First-principles data

| Compound | Space group | Case | Theory | V/N [A^3/atom] | measured |
|---|---|---|---|---|---|
| Au2CrO2 | P-3m1, No. 164 | -0.5% biaxial strain in the (0001) plane | MS-PBEl | 13.0 | - |
| LaAu | Cmcm | - | vdW-DF | 28.7 | - |
| SnS | Cmc21, No. 36 | at 4 GPa | vdW-DF | 25.0 | SnS (Pnma) at ambient pressure: volume 24.54 Å³/atom (diffraction) |
| GePbSi2C3Sn | Cm, No. 8 | - | PBEsol | 15.7 | - |
| Ga2GeS | R-3m | - | PBEsol | 18.0 | - |
| Rb2LuGaCl6 | R-3 | - | r²SCAN | 31.3 | - |
| MoNi5 | Cmmm, No. 65 | at 4 GPa | r2SCAN+SOC | 11.0 | - |
| Cs2NaRhCl6 | Fm-3m, No. 225 | - | WC | 26.5 | - |
| LiScPtSi | F-43m, No. 216 | - | r²SCAN | 14.7 | - |
| MnCoZn4 | P4/mmm, No. 123 | - | PBEsol | 12.6 | - |
| CsRbLa2O4 | P-6m2 | - | TM | 20.2 | - |
| Ge2BiSbTe5 | Cm, No. 8 | - | PBEsol | 30.6 | - |
| HgSb2Se2Cl2 | C2/m, No. 12 | - | PBEsol | 27.3 | - |
| Os2N | P63/mmc, No. 194 | - | r²SCAN | 11.3 | - |
| L12 ZrPt3 | Pm-3m, No. 221 | +0.75% biaxial strain in the (001) plane | r2SCAN+rVV10 | 16.3 | unstrained ZrPt3 (Pm-3m): volume 15.88 Å³/atom (diffraction) |
| Mg2GaBiO6 | R3, No. 146 | -1.5% biaxial strain in the (10-10) plane | r²SCAN | 10.7 | - |
| Zr3S5Te | P3m1, No. 156 | +3% uniaxial strain along [11-20] | BEEF-vdW | 26.5 | - |
| theta-TaN | P-6m2, No. 187 | +1.5% biaxial strain in the (10-10) plane | r²SCAN | 11.0 | unstrained TaN (P-6m2): volume 10.78 Å³/atom (diffraction) |
| Hf3CN | R3m, No. 160 | - | r²SCAN | 14.4 | - |
| CuAlTe2 | Pm | at 2 GPa | rVV10 | 25.3 | - |
| ordered ZrS0.5Se0.5Te | P3m1, No. 156 | -1% uniaxial strain along [11-20] | rev-vdW-DF2 | 27.3 | - |
| Ni2Ga | I4/mcm, No. 140 | at 8 GPa | r2SCAN-L | 11.7 | - |
| Sr2PbSnO6 | P21/c, No. 14 | - | GAM | 14.8 | - |
| ordered AuGaS1.5Se0.5 | R3m, No. 160 | - | rVV10 | 24.8 | - |